Calculated properties

compound, symmetry, functional, volume [Å3/atom], expt.
CrIr3, Pm-3m, GGA-PBEsol, 13.5, -
ZIS (ZnIn2S4), R3m, MACE-MPA-0+D3(BJ) (machine-learned potential), 22.7, volume 22.90 Å³/atom (diffraction)
SrCa5Mg4, P4/mmm, SevenNet-l3i5 (machine-learned potential), 34.6, -
Mo2WAl3O12, C2/m, GGA-PBEsol, 10.0, -